Calculated properties

| crystal | symmetry | case | functional | average volume per atom [Å^3/atom] | experimental value |
|---|---|---|---|---|---|
| C54 TiSi2 | - | at 4 gigapascals | GGA-PBEsol | 13.5 | TiSi2 (Fddd) at ambient pressure: volume = 14.14 Å³/atom (diffraction) |
| MoCu | P4/mmm | - | GGA-PBE | 13.8 | - |
| HfZrSi2O8 | I-4m2, No. 119 | - | PET-MAD-S 1.6+D3(BJ) (machine-learned potential) | 10.8 | - |
| rock-salt PbTe | Fm-3m | - | GGA-PBEsol | 33.4 | volume = 33.61 Å³/atom (298 K, diffraction) |
| hexagonal ZnS | - | (0001)-plane biaxial strain: -2% | r²SCAN | 19.0 | unstrained ZnS (P63mc): volume = 19.81 Å³/atom (diffraction) |
| strontium zinc germanide SrZn2Ge2 | I4/mmm, No. 139 | - | r²SCAN | 20.3 | - |
| cadmium zinc oxide CdZn3O4 | P-43m, No. 215 | - | PBE+D3(BJ) | 12.9 | - |
| LuBi2O4Cl | P4/mmm | - | LDA | 15.4 | volume = 16.18 Å³/atom (diffraction) |
| rocksalt ScSe | - | - | GGA-PBE | 20.6 | volume = 20.09 Å³/atom (diffraction) |
| rocksalt AgCl | Fm-3m, No. 225 | P21/m starting geometry | MACE-MPA-0 (machine-learned potential) | 22.3 | volume = 21.33 Å³/atom (diffraction) |
| mercury cadmium sulfide HgCdS2 | P3m1, No. 156 | - | GGA-PBE | 26.8 | - |
| MgAl2Se4 | Fd-3m | - | GGA-PBE | 22.8 | - |
| 2H-SiC | P63mc | at 20 GPa | MEAM (force field) | 9.6 | SiC (P63mc) at ambient pressure: volume = 10.34 Å³/atom (diffraction) |
| indium nitride InN | - | at 3 gigapascals | GGA-PBEsol | 15.1 | InN (P63mc) at ambient pressure: volume = 15.39 Å³/atom (diffraction) |
| WC-type TaC | P-6m2 | - | GGA-PBEsol | 11.3 | TaC (Fm-3m): volume = 11.04 Å³/atom (diffraction) |
| GaB2N2P | I-4m2, No. 119 | (001)-plane biaxial strain: +3.6% | r²SCAN | 10.1 | - |
| AlBP2 | P3m1, No. 156 | uniaxial [1-100] strain of -3% | PET-OMat-S (machine-learned potential) | 15.8 | - |
| CsCl-type ZrRu | - | - | PET-MAD-S 1.6 (machine-learned potential) | 17.5 | volume = 17.21 Å³/atom (diffraction) |
| intermetallic Li3Cu | Pm-3m, No. 221 | - | GGA-PBE | 15.4 | - |
| chalcopyrite AgGaSe2 | - | - | GGA-PBEsol | 24.3 | volume = 24.26 Å³/atom (diffraction) |
| rock-salt ScSb | Fm-3m | at 3 GPa | LDA | 22.7 | ScSb (Fm-3m) at ambient pressure: volume = 25.05 Å³/atom (diffraction) |
| zinc-blende AlAs | F-43m | at 0.5 GPa | PET-OMat-S (machine-learned potential) | 23.4 | AlAs (F-43m) at ambient pressure: volume = 22.67 Å³/atom (diffraction) |
| intermetallic RuCoNiAl3 | P4mm, No. 99 | - | r²SCAN | 12.2 | - |
| antiperovskite Ti3InC | Pm-3m | - | GGA-PBEsol | 14.8 | - |
| potassium lithium bromide K3LiBr4 | Pm-3m, No. 221 | - | r²SCAN | 33.2 | - |
| rutile SnO2 | - | relaxed from the Pnnm structure | BLYP | 13.0 | volume = 11.91 Å³/atom (diffraction) |
| B2 ScCd | Pm-3m | - | GGA-PBEsol | 21.2 | - |
| gallium scandium indium nitride GaScIn2N4 | I-4m2, No. 119 | - | GGA-PBEsol | 11.5 | - |
| NaCl-type BaS | - | - | optB88-vdW | 33.0 | volume = 32.58 Å³/atom (diffraction) |
| B2 WMo | - | - | optB88-vdW | 15.9 | - |
| zincblende BeS | - | - | LDA | 13.9 | - |
| vanadium ruthenium silicide VRuSi | F-43m, No. 216 | - | PET-OMAD-S (machine-learned potential) | 15.0 | - |